Simulation summary

| formula | symmetry | system | functional | calculated band gap E_g [eV] | measured |
|---|---|---|---|---|---|
| AlCuCl₂Br₂ | No. 8 | - | r2SCAN+D3(BJ) | 2.0 | AlCuCl2Br2 (alloy, P-42c): optical gap = 4.39 eV (diffuse reflectance onset) |
| ZnNi₂La | No. 194 | +3% biaxial strain in the (10-10) plane, other dimensions held | PBEsol | 0.0 | - |
| smithsonite (zinc(II) carbonate) | - | - | PBE0@PBE | 6.5 | - |
| WO₂ (tungsten(IV) oxide) | - | 2D form | HSE06 | 2.0 | - |
| vacancy-ordered double perovskite cesium chlorostannate | - | +2% biaxial strain in the (001) plane | PBE0@PBE | 4.7 | unstrained Cs2SnCl6 (vacancy-ordered double perovskite, Fm-3m): band gap = 3.9 eV |
| ZrTiS4 | Pmmn | - | PBE | 0.6 | - |
| ordered W₀.₅Mo₀.₅Se₂ | No. 187 | - | GW (G0W0 from LDA) | 1.1 | W0.5Mo0.5Se2 (monolayer, P63/mmc): optical gap = 1.57 eV (monolayer, 300 K, photoluminescence) |
| orthorhombic barium diiodide | No. 62 | - | PBE+D3(BJ) | 3.5 | - |
| TaNb₂N₃ | No. 12 | - | PBEsol | 0.0 | - |
| Y2InGaO6 | P-6m2 | on the lattice of Sc2InGaO6 | r2SCAN | 3.3 | - |
| Ni₃CoGe₂Si₂ | No. 6 | +1% biaxial strain in the (001) plane | AM05 | 0.0 | - |
| ordered AuBr₀.₅I₀.₅ | No. 160 | - | B3LYP | 0.7 | - |
| LiI | P63mc | - | PBEsol | 4.3 | LiI (P63mc): optical gap = 6.12 eV (film, exciton spectrum) |
| ZnCd₅S₅Se | No. 3 | - | GLLB-SC | 2.3 | - |
| MoW₂Ti₂S₁₀ | - | 2D form, on the lattice of Nb2W2MoS10 | HSE06 | 0.5 | - |
| AuCoMoTi | No. 99 | -0.8% biaxial strain in the (001) plane | PBE | 0.0 | - |
| ZnSnO₃ (zinc tin trioxide) | No. 62 | - | HSE06@PBE | 2.6 | ZnSnO3 (R-3): optical gap = 3.7 eV (at an unstated temperature, by optical absorption) |
| Sr2Cl2BrI | R3m | +3.6% biaxial strain in the (0001) plane | HSE06@PBE | 5.4 | - |
| SnHfS₄ | No. 51 | - | PBE | 0.3 | - |
| Li₄GeO₄ (lithium orthogermanate) | No. 63 | - | PBE0@PBE | 6.9 | - |
| Sn₂In₂Au | No. 41 | - | PW91 | 0.0 | - |
| CrWTaC | No. 164 | +2.4% uniaxial strain along [0001] | optB88-vdW | 0.0 | - |
| Hf₂CS MAX phase | - | - | r2SCAN | 0.0 | - |
| GaAlN2 | P3m1 | - | LDA | 2.7 | - |
| ordered Ba₀.₅Sr₀.₅TiO₃ | No. 160 | +1% biaxial strain in the (0001) plane | HSEsol | 3.6 | Ba0.5Sr0.5TiO3 (alloy, Pm-3m): band gap = 3.46 eV (film, optical absorption edge) |
| Al₂YSi₂ | No. 164 | +2.4% uniaxial strain along [1-100] | LAK | 0.0 | unstrained Al2YSi2 (CaAl2Si2 type, P-3m1): band gap = 0 eV (a metal, no gap) |
| NaLi3C2O6 | C2/m | at 8 GPa | GLLB-SC | 7.5 | - |
| AgCuIn2 | P3m1 | - | PBE+D3 | 0.0 | - |
| FeKSe₂ | No. 15 | +0.75% biaxial strain in the (001) plane | PBEsol | 0.3 | - |
| wurtzite cadmium(II) telluride | No. 186 | - | PBEsol0 | 1.9 | CdTe (P63mc): band gap = 1.47 eV (film, UV-Vis absorption) |
| ordered CuGa₀.₅Al₀.₅O₂ | No. 12 | - | PBEsol | 1.4 | CuGa0.5Al0.5O2 (alloy, R-3m): band gap = 2.84 eV (optical absorption) |
| Mg₃Sc | No. 221 | - | LDA | 0.0 | - |